SrIr2O4 in Pnma, No. 62, element: Sr by harmonic phonons in HSE06 (as a correction to r2SCAN's) -> per-axis RMS thermal displacement of Sr atoms at 0 K from HSE06 0.036 Å, per-axis RMS thermal displacement of Sr atoms at 298 K from HSE06 0.066 Å
Nb2Mo2C3 in C2/m, No. 12 by DFT (r2SCAN) -> ΔEf -0.39 eV atom⁻¹
Cs2CdSnTe4 in Fddd, No. 70 by r2SCAN+rVV10 -> elastic shear modulus 6 GPa, E 15 GPa
Ta4C3SCl in R3m, No. 160 by DFT (PBEsol) -> net magnetic moment μ 0.00 μB/atom
Hf5Mo9N5 in P4/mmm, No. 123 by DFT (r2SCAN) -> ΔEf -1.02 eV atom⁻¹
TaReB in Ima2, (211) surface by DFT (r2SCAN) -> surface energy 3.20 J/m^2
Ga2Te3 in Cc, No. 9 by hybrid DFT (HSE06) -> calculated energy gap 1.35 eV [expt.: Ga2Te3 (F-43m): band gap 1.1 eV (298 K)]
BaGdO3 in R-3c, No. 167 by Meep, on r2SCAN -> dense L/S contrast of the mask 99.5 %, best focus (BF) difference between two pitches on the photomask 15.9 nm
FeSi-type OsSi in P213 by DFT (r2SCAN) -> E_compound − E_competing phases -2 meV atom⁻¹
ZnBeTe2 in I-42d, No. 122, temperature: 300 by DFT (r2SCAN) -> r2SCAN BTE lattice thermal conductivity along c at room temperature 15.12 W/(m K)
perovskite CdTiO3 in Pnma, No. 62 by r2SCANh -> calculated energy gap 3.48 eV [expt.: band gap 2.8 eV (powder, diffuse reflectance)]
CuBe4O5 in P-4m2, No. 115 by r2SCAN+U -> calculated Eg (direct) 1.32 eV